r²SCAN+D3(BJ) run on S8 Ta5 [C2/m], at 3 GPa finished: lattice constant a = 24.92 Å, lattice constant b = 3.230 Å, lattice constant c = 5.700 Å, density = 8.601 g/cm³, mean distance to the nearest neighbour = 2.436 Å, shortest distance from S to its first shell of neighbours = 2.410 Å
r²SCAN run on N8 Y5 Zr3 [R-3m] finished: lattice constant a = 6.718 Å, lattice constant c = 16.55 Å, density = 6.392 g/cm³, mean distance to the nearest neighbour = 2.346 Å
GGA-PBEsol run on CuCoRhF6 [P312], spins parallel finished: lattice constant a = 5.215 Å, lattice constant c = 4.501 Å, density = 5.316 g/cm³, mean distance to the nearest neighbour = 2.034 Å
r²SCAN run on β-digallium triselenide, -2% uniaxial strain along [001] finished: lattice constant a = 6.690 Å, lattice constant b = 11.91 Å, lattice constant c = 6.557 Å, density = 5.020 g/cm³, mean distance to the nearest neighbour = 2.380 Å, shortest distance from Se to its first shell of neighbours = 2.336 Å; vs experimental value: Ga2Se3 (Cc): a = 6.661, b = 11.652, c = 6.649 Å (X-ray powder diffraction, on the paper's own axes)
r²SCAN run on Al3 Ni3 Ru2 Si2 [Amm2], +1% biaxial strain in the (001) plane finished: lattice constant a = 2.952 Å, lattice constant b = 4.081 Å, lattice constant c = 20.13 Å, density = 7.058 g/cm³, mean distance to the nearest neighbour = 2.446 Å, shortest distance from Al to its first shell of neighbours = 2.490 Å
r²SCAN run on As6 Ba3 Ir3 Ni1 Ru2 [F222], +2.4% biaxial strain in the (100) plane finished: lattice constant a = 5.730 Å, lattice constant b = 13.06 Å, lattice constant c = 17.67 Å, density = 8.532 g/cm³, mean distance to the nearest neighbour = 2.635 Å, shortest distance from Ir to its first shell of neighbours = 2.434 Å
r²SCAN run on Ga3 In2 N5 [R3m] finished: lattice constant a = 3.321 Å, lattice constant c = 41.06 Å, density = 6.461 g/cm³, mean distance to the nearest neighbour = 1.995 Å
rVV10 run on C16H10ZnN4O2 [P-1] (remark: doubtful) finished: lattice constant a = 4.002 Å, lattice constant b = 8.179 Å, lattice constant c = 10.35 Å, mean distance from the Zn site to its 2 nearest neighbours = 1.937 Å
r²SCAN run on Al2 Au1 Ge1 Sr1 [I4mm], at 1 GPa finished: lattice constant a = 4.280 Å, lattice constant c = 11.25 Å, density = 6.628 g/cm³, mean distance to the nearest neighbour = 2.697 Å, shortest distance from Al to its first shell of neighbours = 2.536 Å, longest distance from Al to its first shell of neighbours = 3.026 Å
r²SCAN+D3(BJ) run on C10H6N2O4 [P-1] finished: lattice constant a = 7.116 Å, lattice constant b = 7.558 Å, lattice constant c = 9.109 Å, density = 1.655 g/cm³, mean distance to the nearest neighbour = 1.176 Å
GGA-PBEsol run on Co1 Ni2 Ru1 [Imm2], +1.5% uniaxial strain along [001] finished: lattice constant a = 2.503 Å, lattice constant b = 8.149 Å, lattice constant c = 4.446 Å, density = 10.16 g/cm³, mean distance to the nearest neighbour = 2.496 Å, shortest distance from Co to its first shell of neighbours = 2.493 Å
HSE run on PbTe [P63/mmc], -1% uniaxial strain along [0001] finished: lattice constant a = 4.547 Å, lattice constant c = 7.834 Å, density = 7.928 g/cm³, mean distance to the nearest neighbour = 3.275 Å, shortest distance from Te to its first shell of neighbours = 3.275 Å, longest distance from Te to its first shell of neighbours = 3.275 Å; vs experimental value: unstrained PbTe (altaite, Fm-3m): density 8.16 g/cm³ (293 K)
r²SCAN run on O8 Pb1 Zn7 [P3m1], +4.5% biaxial strain in the (0001) plane finished: lattice constant a = 6.917 Å, lattice constant c = 5.160 Å, density = 6.158 g/cm³, mean distance to the nearest neighbour = 2.020 Å, shortest distance from O to its first shell of neighbours = 1.977 Å, longest distance from O to its first shell of neighbours = 2.084 Å
HSE run on Li1 Lu1 Te2 [R-3m] finished: lattice constant a = 4.273 Å, lattice constant c = 21.05 Å, density = 6.544 g/cm³, mean distance to the nearest neighbour = 3.025 Å
r²SCAN run on As1 In2 P1 [Pm], +1% biaxial strain in the (100) plane finished: lattice constant a = 7.301 Å, lattice constant b = 4.291 Å, lattice constant c = 10.50 Å, density = 5.083 g/cm³, mean distance to the nearest neighbour = 2.588 Å, shortest distance from P to its first shell of neighbours = 2.559 Å
r²SCAN run on Mo1 Ni2 Ru2 Si6 Ta1 [Cm], +3% uniaxial strain along [001] finished: lattice constant a = 13.57 Å, lattice constant b = 3.846 Å, lattice constant c = 6.993 Å, density = 7.085 g/cm³, mean distance to the nearest neighbour = 2.415 Å, shortest distance from Ru to its first shell of neighbours = 2.426 Å
HSE06+D3 run on C14H14N4O4 [P-1], at 2 GPa finished: lattice constant a = 4.565 Å, lattice constant b = 8.370 Å, lattice constant c = 8.597 Å, density = 1.647 g/cm³, mean distance to the nearest neighbour = 1.134 Å, shortest distance from H to its first shell of neighbours = 1.044 Å
r²SCAN run on Fe3 Ru1 Ti4 [P4/mmm] finished: lattice constant a = 2.977 Å, lattice constant c = 11.90 Å, density = 7.245 g/cm³, mean distance to the nearest neighbour = 2.570 Å
r²SCAN run on Ag2 Bi1 S4 Sc1 [P2/m] finished: lattice constant a = 6.714 Å, lattice constant b = 3.891 Å, lattice constant c = 6.849 Å, density = 5.934 g/cm³, mean distance to the nearest neighbour = 2.691 Å, β of the conventional cell = 110.7 °
r²SCAN run on Ti (titanium) [R-3m] finished: lattice constant a = 2.927 Å, lattice constant c = 21.07 Å, density = 4.577 g/cm³, mean distance to the nearest neighbour = 2.875 Å, shortest distance from Ti to its first shell of neighbours = 2.875 Å, longest distance from Ti to its first shell of neighbours = 2.927 Å; vs experimental value: Ti (α (hcp), P63/mmc): density 4.54 g/cm³ (293 K)
r²SCAN run on F1 Mg6 N1 Si2 [Fm-3m], -1.6% biaxial strain in the (111) plane finished: lattice constant a = 8.458 Å, density = 2.581 g/cm³, mean distance to the nearest neighbour = 2.243 Å, shortest distance from Si to its first shell of neighbours = 2.966 Å, longest distance from Si to its first shell of neighbours = 3.019 Å, strain normal to the (111) plane = 0.896 %
r²SCAN run on Ba1 Mg1 Zn2 [R3m] finished: lattice constant a = 4.501 Å, lattice constant c = 18.78 Å, density = 4.419 g/cm³, mean distance to the nearest neighbour = 2.872 Å, shortest distance from Zn to its first shell of neighbours = 2.600 Å, longest distance from Zn to its first shell of neighbours = 2.792 Å
GGA-PBEsol run on Co2Ag2Cu [I4mm] finished: lattice constant a = 2.721 Å, lattice constant c = 17.79 Å, density = 10.01 g/cm³, mean distance to the nearest neighbour = 2.514 Å
r²SCAN run on PdRh3Ni4As2P2 [Fmm2] finished: lattice constant a = 7.127 Å, lattice constant b = 7.129 Å, lattice constant c = 11.98 Å, density = 9.404 g/cm³, mean distance to the nearest neighbour = 2.289 Å
r²SCAN run on As1 S4 Sc4 [C2/m] finished: lattice constant a = 12.44 Å, lattice constant b = 3.727 Å, lattice constant c = 9.176 Å, density = 3.460 g/cm³, mean distance to the nearest neighbour = 2.577 Å, β of the conventional cell = 120.2 °
r²SCAN run on Au1 Ca1 In1 [Pnma] finished: lattice constant a = 7.395 Å, lattice constant b = 4.624 Å, lattice constant c = 8.410 Å, density = 8.127 g/cm³, mean distance to the nearest neighbour = 2.910 Å, shortest distance from In to its first shell of neighbours = 2.795 Å; vs experimental value: a = 7.382, b = 4.594, c = 8.394 Å (diffraction, on the paper's own axes)
r²SCAN+D3(BJ) run on S5 Se5 Sn3 Ti2 [Cm] finished: lattice constant a = 31.74 Å, lattice constant b = 3.644 Å, lattice constant c = 6.031 Å, density = 4.795 g/cm³, mean distance to the nearest neighbour = 2.527 Å, β of the conventional cell = 90.42 °
r²SCAN run on Ag4 Mg2 Sr1 [I4/mmm], +3% uniaxial strain along [110] finished: lattice constant a = 7.293 Å, lattice constant c = 5.671 Å, density = 6.256 g/cm³, mean distance to the nearest neighbour = 2.864 Å, shortest distance from Ag to its first shell of neighbours = 2.812 Å, longest distance from Ag to its first shell of neighbours = 3.505 Å
r²SCAN run on C4 Mo1 Ti2 Zr2 [Cm] finished: lattice constant a = 9.924 Å, lattice constant b = 4.585 Å, lattice constant c = 7.007 Å, density = 6.206 g/cm³, mean distance to the nearest neighbour = 2.122 Å, β of the conventional cell = 134.9 °
HSE run on Ag3AsS4 (silver thioarsenate) [Pmn21], at 0.5 GPa finished: lattice constant a = 7.870 Å, lattice constant b = 6.972 Å, lattice constant c = 6.636 Å, density = 4.805 g/cm³, mean distance to the nearest neighbour = 2.313 Å, shortest distance from As to its first shell of neighbours = 2.171 Å; vs experimental value: Ag3AsS4 (Pmn21): a = 7.801, b = 6.973, c = 6.567 Å (diffraction, on the paper's own axes)
GGA-PBEsol run on FeCoSi [P3m1], +1% biaxial strain in the (11-20) plane finished: lattice constant a = 3.923 Å, lattice constant c = 4.861 Å, density = 7.390 g/cm³, mean distance to the nearest neighbour = 2.361 Å, shortest distance from Co to its first shell of neighbours = 2.338 Å, longest distance from Co to its first shell of neighbours = 2.881 Å
r²SCAN run on Ni6Au2SnPb11 [Pm] finished: lattice constant a = 7.744 Å, lattice constant b = 4.444 Å, lattice constant c = 13.22 Å, density = 11.69 g/cm³, mean distance to the nearest neighbour = 2.735 Å, β of the conventional cell = 101.1 °